Calculations on a (1 0 0)-oriented surface of orthorhombic VIr (5.8 Å film) with DFT-r2SCAN yield a surface energy of 3.29 J/m2. With TASK, we obtain for the Cu_{Al} defect in corundum (Al2O3) (1 in 16) a net spin moment of the cell of 2 μB and a largest spin moment on one atom of 0.979 μB. With DFT-r2SCAN, we obtain for K2Ag2ZrTe4 in C222 a hole mass (harmonic mean over directions) of 0.665 m_e, a shear modulus (Hill average) of 7.52 GPa, a Young's modulus (Hill average) of 20.12 GPa, a Poisson's ratio (Hill average) of 0.338, a longitudinal speed of sound in a polycrystal of 2.521 km/s and a transverse speed of sound in a polycrystal of 1.248 km/s. Calculations on ordered Ba1.5Sr0.5SnTe3 in P1 with SOGGA (remark: doubtful: it includes the strain energy of another functional's geometry) yield an energy of mixing from Ba2SnTe3 and Sr2SnTe3 in the C2/c structure of 8.249 meV/atom. With LDA+SOC, we obtain for a (11-20)-oriented surface of CaAg2S2 in P-3m1 (6.2 Å film) an electron affinity of 3.85 eV. Calculations on the B_{Ga} defect in alpha-Ga2O3 (1 in 16) with RS-DDH yield a computed widest gap near the Fermi level of 5.228 eV and a computed gap between filled and empty levels of 5.228 eV. When undoped Ga2O3 (α, corundum, R-3c) is measured, the band gap is 5.1 eV. With HISS, we obtain for post-perovskite MgGeO3 in Cmcm a computed widest gap near the Fermi level of 5.971 eV and a computed gap between filled and empty levels of 5.971 eV. Measurements on MgGeO3 (Pbca) find an optical gap of 5.68 eV (polycrystal, 295 K, diffuse reflectance). Calculations on Si substituting for P in GaB4P4Sb in I-4 (1 in 16) with DFT-PBEsol yield a substitution energy of 1.50 eV. Calculations on a neutral Pt vacancy in IrPtSi in F-43m (48-atom cell, from the pure elements) with DFT-PBEsol (remark: doubtful) yield a defect formation energy of 2.77 eV. With PET-OMat-S (machine-learned potential), we obtain for Ca6SeS5 in C2/m a shear modulus (Hill average) of 37.34 GPa, a Young's modulus (Hill average) of 90.45 GPa, a highest zone-centre vibration of the computed cell of 266.8 cm⁻¹, a Poisson's ratio (Hill average) of 0.211, a longitudinal speed of sound in a polycrystal of 6.058 km/s and a transverse speed of sound in a polycrystal of 3.666 km/s. With DFT-HSE06, we obtain for a (0 0 1)-oriented surface of Ag7Al3 in P-1 (14.0 Å film) a computed band gap of 0.00 eV. With DFT-PBEsol, we obtain for the Cd_{Sb} defect (site 2 of 2) in CaSb in P-62m (1 in 18) (remark: doubtful) a substitution energy of 0.90 eV. Calculations on the Ti_{Zr} defect (13-fold site) in Zr6Sn2O in P4/mnc (1 in 24) with DFT-HSE06 yield a substitution energy of 0.46 eV. With DFT-HSE06, we obtain for PtNi2B in Cmcm a volume of 10.4 Å³/atom. With DFT-r2SCAN, we obtain for Cd2Zn5Te7 in R3m a lattice constant a of 4.403 Å and a lattice constant c of 76.03 Å. With DFT-r2SCAN, we obtain for neutral vanadium on the Ge site in V6Ge2P in P31m (27-atom cell) a mean outward shift of the defect site's first shell of neighbours of 0.012 Å and a largest shift of a host atom of 0.200 Å. Calculations on the neutral V_{Au} defect in Mg2AuIn in P4/mmm (32-atom cell, from the pure elements) with DFT-HSE06 (remark: doubtful: it includes the strain energy of another functional's geometry) yield a defect formation energy of 1.01 eV. With DFT-PBEsol, we obtain for TiRhCo2 in P4/mmm a density of states within about 0.4 eV of the Fermi level of 1.286 states/eV per atom. With DFT-PBEsol, we obtain for the As_{N} defect in La2PtN2 in I4/mmm (1 in 10) a substitution energy of 1.82 eV. Calculations on TaRhNi4 in F-43m with DFT-HSE06 yield a bulk modulus of 257 GPa. With DFT-HSE06, we obtain for a (1 0 0)-oriented surface of YSc2Sb3 in I4/mmm (4.2 Å film) an ionization energy of 4.79 eV. With DFT-PBEsol, we obtain for the neutral V_{Ti} defect in TiCrAl6 in P4/mmm (32-atom cell) a density of states within about 0.4 eV of the Fermi level of 0.497 states/eV per atom, a spin polarisation near the Fermi level of 14.54 %, a net spin moment of the cell of 5.709 μB and a largest spin moment on one atom of 1.742 μB. With DFT-PBEsol, we obtain for Sc3TiCo16Au4 in P-43m a net moment of 0.88 μB/atom. Calculations on NbSiSe in P4/nmm with DFT-r2SCAN yield a density of states within about 0.2 eV of the Fermi level of 0.386 states/eV per atom.